BLYP gives β-F2Pb a theoretical band gap of 4.38 eV. In experiments on it, the band gap is 5.0 eV (CaF2 type, approximate). r²SCAN predicts that tetragonal CaLaO4Sc (space group I4mm) (remark: doubtful: two programs disagree under PBEsol) has a lattice constant c of 11.73 Å. SevenNet-l3i5 (machine-learned potential) predicts that orthorhombic CaO6PbSn2 (space group Pmm2) has a volume of 14.0 Å³ per atom. PBE gives beta-N4Si3 (ε_[0001] = +0.5%, uniaxial) an energy relative to the unstrained cell of 0.373 meV/atom and a uniaxial stress, positive in tension of 2.396 GPa. PBEsol predicts that fcc Ti has a volume of 16.7 Å³ per atom. In the lab, Ti (P63/mmc) shows a volume of 17.64 Å³/atom (diffraction). PET-OMAD-S (machine-learned potential) predicts that monoclinic O5PSb (space group C2/c) (applied [010]–[100] shear of +1.2%) has an energy relative to the unstrained cell of 0.277 meV/atom and a shear stress of 0.581 GPa. r2SCAN+D3(BJ) gives monoclinic MoS2Se2W (space group Cm) a volume of 19.1 Å³ per atom. PBE gives hexagonal GaNd3NiSe7 (space group P63) a volume of 25.0 Å³ per atom. GFN1-xTB (tight binding) gives trigonal Ge7Pb (space group P3m1) (ε_[1-100] = +3.6%, uniaxial) a volume of 26.5 Å³ per atom. LDA predicts that matlockite-type CaClF (biaxial ε_∥ = +3.6%, (100) plane) has a mean electron mass of 0.52 electron masses. PBE predicts that a 2D sheet of Se8Ta3Ti has a density of states within about 0.2 eV of the Fermi level of 0.421 states/eV per atom. PBE predicts that SrTi2HfO6 (space group R32) has a net moment of 0.16 μB per atom. r²SCAN gives orthorhombic Br2Cl4Rb2Ti (space group Imm2) a theoretical smallest direct gap of 1.856 eV. PBE predicts that monoclinic Bi4O12Ti3 (space group C2/m) (at 8 GPa) has a volume of 12.4 Å³ per atom. Measurements on Bi4O12Ti3 (Fmmm) at ambient pressure find a volume of 12.97 Å³/atom (diffraction). r²SCAN predicts that trigonal GaN3Sc2 (space group P-3m1) (biaxial ε_∥ = -1.2%, (0001) plane) has a theoretical band gap of 1.19 eV. PBE gives Ga3AsSb2 (space group Cc) (P1 order) (remark: doubtful: it includes the strain energy of another functional's geometry) an energy relative to the Imm2 order of -1.310 meV/atom.